Computed values

When a vanadium atom occupying a Ta lattice site in TaCrMoC₃ (P3m1, trigonal) (under +1% of biaxial strain in the (0001) plane, 25% V) is calculated with GGA-PBE, the lattice parameter a is 3.124 Å, the lattice parameter c is 7.251 Å, the avg. dopant–NN distance (6 neighbors) is 2.173 Å and the change in cell volume per atom is -0.429 %.
We ran r2SCAN+D3(BJ) on the (0001) surface of Li₃Ga₂ (R-3m, rhombohedral) (9.2 Å film) and found that its surface energy γ is 2.20 J/m2.
We ran DFT-LDA on Sr₂RuHfO₆ (I4/m, tetragonal) and found that its largest on-site spin moment is 1.334 Bohr magnetons.
We ran GGA-PBE on Ni3PSn2Cl (R3m) and found that its lattice parameter a is 5.505 Å and its lattice parameter c is 13.57 Å.
When SnSSe (P3m1, trigonal) is calculated with PBE+D3(BJ), the lattice parameter a is 3.754 Å and the lattice parameter c is 17.71 Å.
We ran r2SCAN+rVV10 on RhCo₂Ni₂ (Immm, orthorhombic) and found that its average DOS within approximately ±0.4 eV of the Fermi level is 0.981 states/eV per atom, its near-E_F spin polarization is -63.88 % and its largest on-site spin moment is 1.942 Bohr magnetons.
We ran HSE06@PBE on GeSiS4 (I-4) and found that its computed widest DOS gap near the Fermi level E_F is 3.418 eV and its computed E_LUMO − E_HOMO is 3.418 eV.
We ran HSEsol on a 2D sheet of MoO₂Br₂ (molybdenum dibromide dioxide) and found that its VBM depth below vacuum is 7.81 eV.
When the point defect Va_Pt⁰ (next to 4 Cu and 8 Pt) in CuPt (P4/mmm, tetragonal) (24-atom cell, Pt-rich) is calculated with PET-MAD-S 1.6 (machine-learned potential), the defect formation enthalpy ΔH_f is 1.10 eV.
In the lab, Mn3Sn (P63/mmc) shows an ordered moment of 3 μB (for Mn, by neutron diffraction). We ran GGA-PBEsol on Mn₃Sn (P6₃/mmc, hexagonal) and found that its average DOS within approximately ±0.2 eV of the Fermi level is 0.982 states/eV per atom, its near-E_F spin polarization is 18.91 % and its largest on-site spin moment is 1.646 Bohr magnetons.
When the (111) surface of Mg₃P₂ (magnesium phosphide) (Pn-3m, cubic) (13.9 Å film) is calculated with r²SCAN, the electron affinity χ is 2.61 eV.
We ran r²SCAN on a neutral O vacancy in Hf5N5O2 (C2/m) (36-atom cell, from the pure elements) and found that its defect formation enthalpy ΔH_f is 6.69 eV.
We ran r²SCAN on the (101) surface of FeCu4Al5 (P4/mmm) (11.5 Å film) (remark: doubtful) and found that its average DOS within approximately ±0.2 eV of the Fermi level is 0.345 states/eV per atom.
When a 2D sheet of In₆Se₅S (Cm, monoclinic) (1 layer) is calculated with HSE06@PBE, the computed minimum direct band gap is 2.439 eV.
We ran rSCAN on InGaBAl3P6 (Cm) (remark: doubtful: it includes the strain energy of another functional's geometry) and found that its ΔH_mix relative to InGa₂Al₃P₆ (Cm) and InB₂Al₃P₆ (Cm) is 28.87 meV/atom.
We ran PBE+D3(BJ) on the point defect Sb_Mo in MoWS₄ (P-6m2, hexagonal) (1 in 4) (remark: doubtful) and found that its total spin magnetic moment of the cell is 0.182 Bohr magnetons and its largest on-site spin moment is 0.039 Bohr magnetons.
When Zn₅S₂Te₃ (R3m, rhombohedral) is calculated with Stillinger-Weber (force field), the G_H is 34.05 GPa, the VRH-averaged elastic modulus E is 90.53 GPa, the elastic constant C11 is 160.6 GPa, the elastic constant C12 is 78.60 GPa, the elastic constant C13 is 54.59 GPa and the elastic constant C33 is 116.8 GPa.
We ran GGA-PBE on the point defect Va_O⁰ in Ba₂CuO₂Br (R-3m, rhombohedral) (24-atom cell, from the pure elements) (remark: doubtful: it includes the strain energy of another functional's geometry) and found that its defect formation enthalpy ΔH_f is 4.71 eV.
When a sheet of NbMoSe4 (Pmmn) (2 layers) is calculated with PBE+D3(BJ), the mean nearest-neighbour (NN) spacing is 2.549 Å, the geometric thickness (center to center of the outermost atoms) is 9.703 Å and the average interlayer spacing is 6.295 Å.
When the point defect Mg_In in InGaAlP₃ (P3m1, trigonal) (under +1% of biaxial strain in the (0001) plane (on the ordered crystal's own axes), 1 in 4) is calculated with SevenNet-l3i5 (machine-learned potential), the substitution energy is -0.47 eV.
We ran DFT-LDA on Ru5Ir (R32) and found that its average DOS within approximately ±0.4 eV of the Fermi level is 0.833 states/eV per atom.
When the (001) surface of pyrite platinum diphosphide (5.7 Å film) is calculated with GGA-PBEsol, the surface energy γ is 1.43 J/m2.
When the point defect Geᵢ⁰ in Ge₅Si₃ (Cm, monoclinic) (32-atom cell) is calculated with DFT-LDA, the computed E_LUMO − E_HOMO is 0.000 eV.
When K₃Ag (Pm-3m, cubic) is calculated with GGA-PBE (remark: doubtful: the cell and its end members may not have kept one structure), the ΔH_mix from the Fm-3m end members K and Ag is 102.5 meV/atom.